Calculated properties

1. MnS2 [R-3m], +2.4% biaxial strain in the (0001) plane: DFT-r2SCAN largest spin moment on one atom 3.204 μB [measured: unstrained MnS2 (pyrite, Pa-3): ordered moment 5 μB (for Mn)]
2. CdBeSSe [#156]: r2SCAN+D3(BJ) lowest optical phonon at the zone centre (negative if imaginary) 26.78 cm⁻¹, mean electronic relative permittivity 5.582, long-wavelength refractive index (mean over directions) 2.363, birefringence (extraordinary less ordinary index) 0.122
3. BeCd3HgTe5 [P1]: DFT-HSE06 volume 32 Å³ per atom
4. Sc₄AsS₃ [#139]: DFT-r2SCAN lattice constant a 5.284 Å, lattice constant c 10.55 Å, density 3.954 g/cm³, mean distance to the nearest neighbour 2.635 Å, mean distance from Sc to its 6 nearest neighbours 2.641 Å
5. AgHg₂GaTe₄ [#121]: DFT-PBEsol elastic constant C44 22.32 GPa, highest zone-centre vibration of the computed cell 191.8 cm⁻¹, Poisson's ratio (Hill average) 0.343, longitudinal speed of sound in a polycrystal 3.071 km/s, transverse speed of sound in a polycrystal 1.500 km/s, elastic Debye temperature 157.8 K
6. Ga₃AlAs₂Sb₂ [#156]: DFT-r2SCAN (remark: without LO-TO splitting) highest zone-center phonon frequency 354 cm⁻¹
7. SrAuBi [I41md]: DFT-HSE06 volume 31 Å³ per atom [measured: SrAuBi (P63/mmc): volume 28.80 Å³/atom (diffraction)]
8. Mg₄ZnCdS₆ [#12]: DFT-PBEsol static dielectric constant 24